{"compound": "Zn2MgN2 (11-20)", "space_group": "P-3m1", "system": "d_slab = 6.6 Å", "method": "r²SCAN", "ionization potential (IP) [eV]": 4.55}
{"compound": "PdNiGe2", "space_group": "P21/m", "method": "MACE-MPA-0 (machine-learned potential)", "remark": "without LO-TO splitting", "top zone-centre optical mode [cm⁻¹]": 232}
{"compound": "Sr3Sc2Cu2O5Se2", "space_group": "I4/mmm", "system": "neutral Sc vacancy, 28-atom cell", "method": "B3PW91", "remark": "doubtful: the moment doesn't fit the electron count, so bands are partly filled on this k-mesh", "calculated largest Eg near the Fermi energy [eV]": 2.551, "calculated HOMO-LUMO gap [eV]": 0.000, "total magnetic moment per cell [μ_B]": 1.5, "largest local spin magnetic moment μ_spin [μ_B]": 0.424, "measured": "undoped Sr3Sc2Cu2O5Se2 (I4/mmm): band gap = 2.9 eV"}
{"compound": "MgLa2GeO6", "space_group": "R-3", "system": "Sn substituting for Mg, 1 in 4", "method": "LDA+U", "calculated largest Eg near the Fermi energy [eV]": 2.222, "calculated HOMO-LUMO gap [eV]": 1.782}
{"compound": "AuPt12Sb3", "space_group": "P4/mmm", "system": "iron atom occupying a platinum lattice site (Fe(Pt)) (site 1 of 5), sublattice concentration 1/24", "method": "r²SCAN", "a-axis lattice constant [Å]": 4.020, "unit-cell parameter c [Å]": 16.27, "mean dopant-site bond length (CN = 12) [Å]": 2.816, "relative change in volume per atom [%]": -0.297}
{"compound": "LaPd4Ag2", "space_group": "I4/mmm", "method": "r²SCAN", "DOS within ~0.4 eV of EF [states/eV per atom]": 0.369}
{"compound": "GdWO4Cl", "space_group": "C2/m", "system": "Se substituting for Cl, 1 in 4", "method": "PBEsol", "a-axis lattice constant [Å]": 10.56, "b [Å]": 7.317, "unit-cell parameter c [Å]": 6.802, "mean dopant-site bond length (CN = 2) [Å]": 2.876, "relative change in volume per atom [%]": 1.178}
{"compound": "V2CaO4", "space_group": "Cmcm", "system": "cadmium atom occupying a vanadium lattice site (Cd(V)), sublattice concentration 1/12", "method": "r2SCAN+rVV10", "DOS within ~0.4 eV of EF [states/eV per atom]": 0.326, "near-EF spin polarization [%]": 99.91, "total magnetic moment per cell [μ_B]": 21, "largest local spin magnetic moment μ_spin [μ_B]": 1.633}
{"compound": "Ag2CuSbSe4", "space_group": "I-42m", "system": "(100) surface, 14.3 Å film", "method": "HISS", "remark": "doubtful: it includes the strain energy of another functional's geometry", "surface energy γ [J/m2]": 0.60}
{"compound": "ordered Sn0.75Ge0.25S0.25Se1.75", "space_group": "Cm", "system": "ultrathin sheet, 1-layer slab", "method": "rVV10", "remark": "doubtful", "conduction-band effective mass [m0]": 0.37}
{"compound": "ZnCd5Te6 (10-10)", "space_group": "P31m", "system": "d_slab = 20.4 Å", "method": "r²SCAN", "surface energy γ [J/m2]": 0.24}
{"compound": "ordered Hf0.25Zr0.75Se2", "space_group": "R-3m", "method": "r2SCAN+D3(BJ)", "B0 [GPa]": 33}